{"compound": "CsI3Tl", "space_group": "Pm-3m", "method": "DFT (LDA)", "density of states within about 0.4 eV of the Fermi level [states/eV per atom]": 0.213}
{"compound": "Ge2Si6Ta2VW", "space_group": "I4mm", "method": "PW91", "density of states within about 0.4 eV of the Fermi level [states/eV per atom]": 0.293}
{"compound": "HfN8Zr7", "space_group": "C2/m", "system": "carbon-for-nitrogen substitution (CN) (site 3 of 3), 6.25% C", "method": "DFT (PBE)", "density of states within about 0.4 eV of the Fermi level [states/eV per atom]": 0.313}
{"compound": "Ge2HfSn", "space_group": "R3m", "system": "gallium-for-hafnium substitution (GaHf), 1 in 7", "method": "DFT (PBE)", "density of states within about 0.4 eV of the Fermi level [states/eV per atom]": 0.345}
{"compound": "Ge2W", "space_group": "I4/mmm", "method": "optB88-vdW", "density of states within about 0.4 eV of the Fermi level [states/eV per atom]": 0.293}
{"compound": "hcp Ru", "method": "revPBE", "density of states within about 0.4 eV of the Fermi level [states/eV per atom]": 0.890}
{"compound": "Al2CoRh", "space_group": "P4/mmm", "system": "neutral cobalt vacancy defect (VCo), 32-atom cell", "method": "DFT (PBEsol)", "density of states within about 0.4 eV of the Fermi level [states/eV per atom]": 0.335, "net spin moment of the cell [μB]": 0.001, "largest spin moment on one atom [μB]": 0.000}
{"compound": "Sr2Ca2InBi", "space_group": "Pmm2", "method": "WC", "density of states within about 0.4 eV of the Fermi level [states/eV per atom]": 0.678}
{"compound": "As2Li5NTi", "space_group": "P4/mmm", "system": "scandium-for-titanium substitution (ScTi), 1 in 4", "method": "DFT (PBEsol)", "density of states within about 0.4 eV of the Fermi level [states/eV per atom]": 0.216}
{"compound": "Mo3N4Ta", "space_group": "C2/m", "system": "tungsten-for-molybdenum substitution (WMo) (site 1 of 2), 16.7% W", "method": "DFT (PBEsol)", "density of states within about 0.4 eV of the Fermi level [states/eV per atom]": 0.422}
{"compound": "CoNi3Si8", "space_group": "R-3m", "method": "TPSS", "density of states within about 0.4 eV of the Fermi level [states/eV per atom]": 0.225}
{"compound": "InSb-IV", "space_group": "Cmcm", "system": "neutral In vacancy (site 1 of 2), 24-atom cell", "method": "DFT (PBEsol)", "density of states within about 0.4 eV of the Fermi level [states/eV per atom]": 0.408}
{"compound": "HfO5W", "space_group": "Pm", "system": "neutral hydrogen interstitial (H_i), under -1% of biaxial strain in the (001) plane (on the ordered crystal's own axes), 28-atom cell", "method": "DFT (PBEsol)", "density of states within about 0.4 eV of the Fermi level [states/eV per atom]": 0.044}
{"compound": "MoP", "space_group": "P3m1", "method": "AM05", "density of states within about 0.4 eV of the Fermi level [states/eV per atom]": 0.402}
{"compound": "Al6Cu2Ru", "space_group": "P-3m1", "method": "DFT (PBEsol)", "density of states within about 0.4 eV of the Fermi level [states/eV per atom]": 0.381}
{"compound": "Fe2P-type GePt2", "space_group": "P-62m", "method": "rSCAN", "density of states within about 0.4 eV of the Fermi level [states/eV per atom]": 0.219}
{"compound": "AlB2-type B2Y", "space_group": "P6/mmm", "system": "carbon-for-boron substitution (CB), 25% C", "method": "DFT (PBE)", "density of states within about 0.4 eV of the Fermi level [states/eV per atom]": 0.251}
{"compound": "ZrCuSiAs", "space_group": "P4/nmm", "system": "Ni substituting for Si, 25% Ni", "method": "AM05", "density of states within about 0.4 eV of the Fermi level [states/eV per atom]": 0.346}
{"compound": "ThSiS", "space_group": "I4/mmm", "system": "As substituting for Si, 1 in 10", "method": "DFT (r2SCAN)", "density of states within about 0.4 eV of the Fermi level [states/eV per atom]": 0.210}
{"compound": "Heusler FeRu2Sn", "method": "AM05", "density of states within about 0.4 eV of the Fermi level [states/eV per atom]": 0.819, "spin polarisation near the Fermi level [%]": 24.64, "largest spin moment on one atom [μB]": 3.065, "lab value": "ordered moment = 3.16 μB (for Fe, at 15 K, by neutron diffraction, on a powder)"}
{"compound": "FeSe", "system": "arsenic-for-selenium substitution (AsSe) in a sheet, 12.5% As", "method": "DFT (r2SCAN)", "remark": "doubtful", "density of states within about 0.4 eV of the Fermi level [states/eV per atom]": 0.790}
{"compound": "Ba2Bi2Mn2O", "space_group": "P63/mmc", "method": "DFT (PBEsol)", "remark": "not the ground state", "density of states within about 0.4 eV of the Fermi level [states/eV per atom]": 0.406, "spin polarisation near the Fermi level [%]": -27.17, "largest spin moment on one atom [μB]": 3.505}
{"compound": "Ge2SbAuTe5", "space_group": "P3m1", "system": "As substituting for Te (next to 6 Ge), 1 in 20", "method": "DFT (PBE)", "density of states within about 0.4 eV of the Fermi level [states/eV per atom]": 0.505}
{"compound": "Si4TiZr", "space_group": "F222", "method": "optB88-vdW", "density of states within about 0.4 eV of the Fermi level [states/eV per atom]": 0.354}